DFT results

DFT-r2SCAN predicts that orthorhombic Sc4P3S (Cmmm) has an elastic constant (C11) of 196 GPa, an elastic constant (C12) of 38.1 GPa, an elastic constant (C13) of 75.0 GPa, an elastic constant (C22) of 237 GPa, an elastic constant (C23) of 38.8 GPa and an elastic constant (C33) of 197 GPa.
DFT-r2SCAN predicts that KY(SeO4)2 (C2/m) has a mean electron effective mass of 0.66 electron masses.
DFT-r2SCAN gives weberite-type TaLa3O7 an electrons per atom (filled shells, La 5d) of 1.1, a band centre from the valence band top (filled shells, La 5d) of -2.11 eV, an electrons per atom (filled shells, La 4f) of 0.2, a band centre from the valence band top (filled shells, La 4f) of -1.06 eV, an electrons per atom (filled shells, Ta 5d) of 2.3 and a band centre from the valence band top (filled shells, Ta 5d) of -3.35 eV.
r2SCAN+rVV10 gives Sr2MgAu3Sb4 (P-4m2) a mean interband ε2 from 800 to 2500 nm of 9.1.
DFT-r2SCAN predicts that Sr3YB24 (Pmmm) has a states at the Fermi level per eV per atom of its element (Sr 4d) of 0.079, a states at the Fermi level per eV per atom of its element (Y 4d) of 0.39 and a states at the Fermi level per eV per atom of its element (B 2p) of 0.027.
r2SCAN+U predicts that monoclinic TaTi5O12 (C2/m) has an other spins edge below the valence band top of 2.42 eV and an other spins edge above the conduction band bottom of 0.05 eV.
r2SCAN+U+rVV10 gives orthorhombic CrCl2F (Immm) an electron mass within layers of 1.6 m_e, an electron density of states mass of 6.2 m_e, an effective density of conduction states at 300 K of 3.8e+20 per cm³, a distance to the next conduction band of its spin of 0.21 eV, a hole mass of 2.6 m_e and a hole mass within layers of 2.2 m_e.
DFT-r2SCAN gives Sr2PdH6 (I4/mmm) an interband ε2 (3 eV) of 2.2 and an interband ε2 (5 eV) of 1.8.
DFT-r2SCAN predicts that Sr2(SO3)(SO4) (Cm) has an electron mass (at 20° from [10−1]) of 1.3 m_e, an electron mass (along b) of 1.4 m_e and an electron mass (at 11° from [101]) of 3.9 m_e.
r2SCAN+rVV10 gives C10H24CdCl2N4S2 (P-1) a gap slope with pressure of 51.6 meV/GPa, a calculated gap slope with log volume of -0.77 eV, a calculated least direct gap slope with log volume of -0.84 eV and a hydrostatic bulk modulus of 14.8 GPa.
DFT-r2SCAN gives monoclinic PuPtCd2O6 (C2/m) a volume of 13.7 Å³ per atom.
DFT-r2SCAN predicts that pyrochlore iridate Ir2Lu2O7 has a log moment slope with log volume of 0.03 and a hydrostatic bulk modulus of 225 GPa. Experimentally, it has a bulk modulus of 210.4 GPa (pyrochlore, powder, 300 K, high-pressure synchrotron XRD).
DFT-r2SCAN gives tetragonal Mg3YCa2 (P4/mmm) a mean Bader charge (Ca) of 1.20 e, a mean Bader charge (Y) of 0.91 e and a mean Bader charge (Mg) of -1.10 e.
DFT-r2SCAN predicts that orthorhombic RhPt2Ge (Fmmm) has a mean Bader basin volume (Pt) of 16.8 Å³, a mean Bader basin volume (Rh) of 14.3 Å³ and a mean Bader basin volume (Ge) of 11.2 Å³.
DFT-r2SCAN predicts that monoclinic Mg2K3AsO6 (C2/m) has a hole mass (at 6° from [101]) of 2.1 m_e, a hole mass (along b) of 3.7 m_e and a hole mass (at 3° from [10−1]) of 9.0 m_e.
DFT-r2SCAN gives orthorhombic Al8Ir2Fe (Immm) a calculated band gap of 0.00 eV.
r2SCAN+rVV10 gives tetragonal InBa3Se4Cl (I4/mcm) an energy above hull of 0.0 meV/atom, a cohesive energy of 4.45 eV/atom and a density of 5.30 g/cm³.
DFT-r2SCAN predicts that orthorhombic Cu4YSi2 (Cmmm) has a mean Bader charge (Y) of 1.71 e, a mean Bader charge (Cu) of -0.23 e and a mean Bader charge (Si) of -0.41 e.
r2SCAN+rVV10 gives rhombohedral Sm3CeRb3S8 (R-3m) a nearest neighbours (Ce–S) of 2.74 Å, a nearest neighbours (Sm–S) of 2.81 Å and a nearest neighbours (Rb–S) of 3.33 Å.
r2SCAN shifted to the HSE06 gap+SOC predicts that trigonal Cd3Te2S (P3m1) has a refractive index at long wavelengths of 2.64, an electronic permittivity of 6.95, a refractive index at 589 nm of 2.75, a birefringence at long wavelengths of 0.009, a birefringence at 589 nm of 0.070 and an onset of direct absorption at 1 per μm of 0.74 eV.
DFT-r2SCAN gives orthorhombic VGd3O7 (C2221) a mean Bader basin volume (Gd) of 14.4 Å³, a mean Bader basin volume (V) of 6.3 Å³ and a mean Bader basin volume (O) of 13.6 Å³.
r2SCAN+rVV10 predicts that tetragonal AuCsS2 (P4/mbm) has a nearest neighbours (Au–S) of 2.37 Å and a nearest neighbours (Cs–S) of 3.57 Å.
r2SCAN+rVV10 gives KPb2LaCl8 (Pmmm) a formation energy of -2.04 eV per atom.
DFT-r2SCAN predicts that AgReO4 (Pmn21) has an energy above hull of 31 meV/atom, a cohesive energy of 5.01 eV/atom, a density of 6.34 g/cm³ and a formation energy with spin-orbit coupling of -1.370 eV/atom. In the lab, AgReO4 (I41/a) shows a density of 6.933 g/cm³ and a formation enthalpy of -736.38 kJ/mol, or -1.272 eV/atom.